Calculated properties

## hcp Y [P6₃/mmc, hexagonal]
GGA-PBEsol results
cell volume per atom: 31 Å³/atom
measured: volume = 33.18 Å³/atom (diffraction)

## hexagonal Ba₂Ag₂CSe [P6̄m2, hexagonal], P = 1 GPa
GGA-PBEsol results
cell volume per atom: 24 Å³/atom

## cubic HfSc₃N₄ [Pm3̄m, cubic], [001] axis strained uniaxially by -1.5%
MACE-MPA-0 (machine-learned potential) results
cell volume per atom: 11 Å³/atom

## orthorhombic BaPbHf₂O₆ [Pmm2, orthorhombic], [001] axis strained uniaxially by +2.4%
MACE-MPA-0+D3(BJ) (machine-learned potential) results
cell volume per atom: 15 Å³/atom

## monoclinic RhCu₂Al₆ [C2/m, monoclinic]
GGA-PBE results
cell volume per atom: 17 Å³/atom

## NbO2 [I41/a]
PET-OMat-S (machine-learned potential) results
cell volume per atom: 12 Å³/atom

## monoclinic ZrHf₃O₈ [P2/m, monoclinic]
MACE-MPA-0 (machine-learned potential) results
cell volume per atom: 13 Å³/atom

## monoclinic Hf₃Ti₃N₄O₆ [Cm, monoclinic]
r²SCAN results
cell volume per atom: 13 Å³/atom

## cubic CaSrFeBiO₆ [F4̄3m, cubic]
GGA-PBEsol results
remark: not the ground state
cell volume per atom: 13 Å³/atom

## trigonal In₂AlSb₂As [P3m1, trigonal]
DFT-LDA results
cell volume per atom: 30 Å³/atom

## orthorhombic Gd₂OSe₂ [Pnma, orthorhombic]
MACE-MPA-0+D3(BJ) (machine-learned potential) results
cell volume per atom: 22 Å³/atom
measured: volume = 22.22 Å³/atom (153 K, diffraction)

## monoclinic SnSiO₄ [P2, monoclinic]
rigid-ion Morse (force field) results
cell volume per atom: 16 Å³/atom

## orthorhombic Te₂MoO₉ [Cmmm, orthorhombic]
PET-OMAD-S (machine-learned potential) results
cell volume per atom: 15 Å³/atom

## orthorhombic AgGaOS [Pmm2, orthorhombic], -3.6% (010) biaxial strain
GGA-PBEsol results
cell volume per atom: 16 Å³/atom

## monoclinic Mo₄As₃P [C2, monoclinic]
PET-OMat-S (machine-learned potential) results
cell volume per atom: 16 Å³/atom

## cubic PdAuAgIn [F4̄3m, cubic], -1.5% (111) biaxial strain
DFT-LDA results
cell volume per atom: 16 Å³/atom

## monoclinic Zr₂Ti₂NbN₅ [C2/m, monoclinic]
rev-vdW-DF2 results
cell volume per atom: 11 Å³/atom

## trigonal HfSSe [P3m1, trigonal]
PBE+D3(BJ) results
cell volume per atom: 23 Å³/atom

## monoclinic Mg₂Ta₂VO₈ [C2/c, monoclinic]
PBE+U results
cell volume per atom: 12 Å³/atom

## trigonal Si₃CSn₂ [P3m1, trigonal], +3% (0001) biaxial strain
SCAN results
cell volume per atom: 22 Å³/atom

## calcite CaCO3 [R-3c]
MACE-MPA-0 (machine-learned potential) results
cell volume per atom: 13 Å³/atom
measured: volume = 12.24 Å³/atom (diffraction)

## cubic Sc₃PbC [Pm3̄m, cubic]
r²SCAN results
cell volume per atom: 19 Å³/atom

## trigonal Pt₃Ni₄Ge₃Si [P3m1, trigonal]
r²SCAN results
cell volume per atom: 14 Å³/atom

## hexagonal WMoSe₂Te₂ [P6̄m2, hexagonal], -2.25% (0001) biaxial strain
PBE+D3(BJ) results
cell volume per atom: 21 Å³/atom